r2SCAN predicts that tetragonal Ba2TiTaO6 (barium titanium tantalum oxide) (space group No. 123) (remark: doubtful: it includes the strain energy of another functional's geometry) has a formation energy per atom of -3.32 eV per atom. PET-OMat-S (machine-learned potential) gives monoclinic Cl2 Mg1 P2 Ti2 (space group No. 8) a formation energy per atom of -1.03 eV per atom. As measured, AuCu3 (Pm-3m) has a formation enthalpy of -29 kJ/mol, or -0.074 eV/atom (320 K). LAK gives L12 AuCu3 (space group Pm-3m) a formation energy per atom of -0.04 eV per atom. PBE predicts that monoclinic Tl2Na3Ag3Se4 (thallium sodium silver selenide) (space group No. 8) has a formation energy per atom of -0.51 eV per atom. LDA gives orthorhombic Sr2CaRu3O9 (strontium calcium ruthenium oxide) (space group No. 65) a formation energy per atom of -2.15 eV per atom. PBE+U gives chrysoberyl-type BeCr2O4 a formation energy per atom of -2.60 eV per atom. PBE predicts that monoclinic Pb4 S2 Te3 Zn1 (space group No. 8) has a formation energy per atom of -0.39 eV per atom. PBE gives BaCd2CSe (space group P3m1) a formation energy per atom of -0.07 eV per atom.